Simulation summary

We ran WC on CdSnSe₂ (space group P4̄m2, #115) (on the lattice of CdZnSe2) (remark: doubtful) and found that its density of states within about 0.2 eV of the Fermi level is 0.282 states/eV per atom. When NaAs₃ (space group R3̄m, #166) is calculated with DFT-r2SCAN, the formation energy is 0.24 eV per atom. We ran DFT (LDA) on LaH₃ (lanthanum trihydride) (space group Fm3̄m, #225) and found that its formation energy is -0.71 eV per atom. Measurements on MgAg (B2, Pm-3m) at ambient pressure find a C12 of 56 GPa (single crystal, 298 K). Measurements on MgAg (Pm-3m) at ambient pressure find a C11 of 83.8 GPa (single crystal, 300 K, ultrasonic pulse-echo) and a C44 of 47.55 GPa (single crystal, 300 K, ultrasonic pulse-echo). When B2 MgAg (space group Pm-3m) (at 10 GPa) is calculated with PET-OMAD-S (machine-learned potential), the shear modulus (Hill average) is 41.03 GPa, the Young's modulus (Hill average) is 110.0 GPa, the elastic constant C11 is 135.4 GPa, the elastic constant C12 is 104.1 GPa, the elastic constant C44 is 76.41 GPa and the Poisson's ratio (Hill average) is 0.340. We ran DFT-PBEsol on WSiC₂ (space group R3m, #160) and found that its volume is 11.5 Å³ per atom. We ran PBE+D3(BJ) on delta-AuSn (at 2 GPa) and found that its density of states within about 0.2 eV of the Fermi level is 0.326 states/eV per atom and its mean Fermi velocity is 11.48 10⁵ m/s. We ran DFT-PBE on RbK₃Br₄ (space group Pm3̄m, #221) and found that its calculated band gap is 4.25 eV. Experiment gives HfRu (Pm-3m) a formation enthalpy of -183.6 kJ/mol, or -0.9514 eV/atom (calorimetry). We ran PBEsol+SOC on B2 HfRu and found that its formation energy is -0.79 eV per atom.